Simulation summary

According to PBE, the SnSi3C4 (11-20) surface [P3m1] (film 8.1 angstroms in thickness) has an ionization energy of 4.95 eV.
According to HSE06@PBE, the corundum-type In2O3 (0001) surface (film 14.6 angstroms in thickness) has an ionization energy of 7.56 eV. Experimentally, In2O3 (Ia-3) has an ionisation energy of 8.15 eV.
At the PBEsol level, the VNbO4 (110) surface [I4_1md] (film 4.7 angstroms in thickness) shows an ionization energy of 5.07 eV.
At the LDA level, a sheet of TiSSe [R3m] (2 layers) (remark: doubtful) shows an ionization energy of 6.35 eV.
According to LDA, the Pb2SSe (11-20) surface [P3m1] (film 8.4 angstroms in thickness) has an ionization energy of 4.68 eV.
At the PW91 level, a film, in (11-20) orientation, of InScN2 (t ≈ 7 Å, outermost Sc atoms replaced with Y) shows an ionization energy of 4.20 eV.
According to PBE, the SnKCsCl6 (110) surface [F-43m] (film 14.9 angstroms in thickness) has an ionization energy of 7.24 eV.
According to PBE, the ZnMgO2 (11-20) surface [P3m1] (film 6.6 angstroms in thickness) has an ionization energy of 5.81 eV.
At the PBE level, the LuF3 (11-20) surface [P-3m1] (film 7.7 angstroms in thickness) shows an ionization energy of 8.73 eV.
At the rev-vdW-DF2 level, a freestanding sheet of GeSb2Se2Te2 [R3m] (thickness 1 layer) (remark: doubtful) shows an ionization energy of 5.95 eV.
At the HSE06@PBE level, the Ta2O5 (010) surface [Pmmn] (film 13.1 angstroms in thickness) shows an ionization energy of 6.84 eV.
According to HSE06, the In4CdAs4S (11-20) surface [R3m] (film 6.5 angstroms in thickness) has an ionization energy of 5.40 eV.
At the PBE0@PBE level, a sheet of α-GeSe [Pnma] (3 layers) shows an ionization energy of 5.16 eV. In the lab, GeSe (orthorhombic (GeS-type, Pnma)) shows an ionisation energy of 5.47 eV (photoemission).
According to PBE, the neutral Vac_O defect in a sheet of HfO2 (36 atoms/cell) (remark: doubtful) has an ionization energy of 4.65 eV.
According to LDA, the LiNaSb2Se4 (010) surface [Cm] (film 5.7 angstroms in thickness) has an ionization energy of 5.10 eV.
At the PBEsol level, the (100) surface of Al3As2Sb [Imm2] (6.2 Å film) shows an ionization energy of 5.22 eV.